* ZnCdSi2P4 (I-4): LDA energy of formation -0.25 eV per atom
* cadmium tin phosphide chalcopyrite, shear strain of +6.75% between the [001] and [100] directions: PBEsol (remark: doubtful: the gap is so narrow that the bands may be crossed or inverted) theoretical band gap 0.10 eV [measured: unstrained CdSnP2 (chalcopyrite, I-42d): band gap = 1.17 eV (298 K, direct)]
* InMg (P4/mmm): HSE06 volume 23.0 Å³ per atom [measured: volume = 23.03 Å³/atom (diffraction)]
* HfRh (Cmcm): PBEsol+DMFT largest lasting moment of a d shell in the paramagnet 0.000 μB, largest instantaneous moment of a d shell 1.211 μB, mass enhancement of the quasiparticles 1.028
* ZnRuSrH6 (R3m), same cell size and shape as SrRuCdH6: r²SCAN theoretical band gap 2.58 eV
* AlB3As4 (R3m): AM05 density of states within about 0.2 eV of the Fermi level 0.081 states/eV per atom
* HfZrSiP (R3m), on the lattice of HfZrAsP: PBEsol resistivity from phonons at 300 K (in the basal plane) 89.44 μΩ cm, resistivity from phonons at 300 K (along c) 72.57 μΩ cm, electron-phonon coupling constant λ 0.762, electrons' mean free path at 300 K 2.127 nm
* ScCaTeSe (R3m): PBEsol elastic constant C13 43.80 GPa, elastic constant C33 98.03 GPa, elastic constant C44 51.31 GPa, Drude plasma energy (mean over directions) 3.591 eV, Drude plasma energy (in the basal plane) 3.929 eV, Drude plasma energy (along c) 2.793 eV
* CaMgSe2 (R3m): PBEsol energy of formation -1.57 eV per atom
* Cu2BeSiS4 (I-42m): r²SCAN lattice constant a 5.006 Å, lattice constant c 10.60 Å, density 3.658 g/cm³, mean distance to the nearest neighbour 2.181 Å
* rocksaline MoMgN2, -1% [0001] uniaxial strain: HSE06 theoretical band gap 1.17 eV
* GaInO3 II, -0.75% [11-20] uniaxial strain: r²SCAN energy relative to the unstrained cell 0.395 meV/atom, uniaxial stress, positive in tension -1.472 GPa
* Pt8MoCrV2 (Fmmm): r²SCAN (remark: not the ground state; doubtful) net moment 0.04 μB per atom
* NaMg2AlS4 (I-42m), -2.4% biaxial strain in the (100) plane: r2SCAN+D3(BJ) (remark: without LO-TO splitting) top optical phonon 465 cm⁻¹
* Cd5Se3Te2 (R3m), +1.5% [0001] uniaxial strain, lateral dimensions fixed: PBEsol energy relative to the unstrained cell 1.599 meV/atom, uniaxial stress, positive in tension 1.111 GPa
* TiIrCdAl (F-43m): PET-MAD-S 1.6 (machine-learned potential) shear modulus (Hill average) 36.42 GPa, Young's modulus (Hill average) 101.4 GPa, elastic constant C11 177.3 GPa, elastic constant C12 146.8 GPa, elastic constant C44 64.39 GPa, Poisson's ratio (Hill average) 0.392
* Pt5V (Cmmm): SevenNet-0 (machine-learned potential) energy of formation -0.34 eV per atom
* Pt2PdFe (P4/mmm), -0.75% [110] uniaxial strain: r²SCAN (remark: doubtful) mean Fermi velocity 3.945 10⁵ m/s, spin polarisation near the Fermi level -45.31 %
* Ga2SSe2 (Imm2): PBEsol shear modulus (Hill average) 21.25 GPa, Young's modulus (Hill average) 52.33 GPa, Poisson's ratio (Hill average) 0.232, longitudinal speed of sound in a polycrystal 3.613 km/s, transverse speed of sound in a polycrystal 2.135 km/s
* AlRh2Mo (I4/mmm): LDA density of states within about 0.2 eV of the Fermi level 0.983 states/eV per atom, mean Fermi velocity 2.541 10⁵ m/s, largest spin moment on one atom 0.000 μB
* Cd5Be3S8 (R3m): PBEsol volume 20.5 Å³ per atom
* MgTe (F-43m), +0.8% biaxial strain in the (001) plane: PET-OMat-S (machine-learned potential) mean lattice thermal conductivity at 300 K 14.63 W/(m K), lattice thermal conductivity across the c axis at 300 K 14.75 W/(m K), lattice thermal conductivity along the c axis at 300 K 14.39 W/(m K), mean lattice thermal conductivity at 300 K with a single isotope of each element 15.16 W/(m K)
* TiW2Si2C5 (R3m): PET-MAD-S 1.6 (machine-learned potential) energy of formation 0.10 eV per atom
* PbBrI (R-3m), 1 GPa: LDA (remark: without LO-TO splitting) top optical phonon 144 cm⁻¹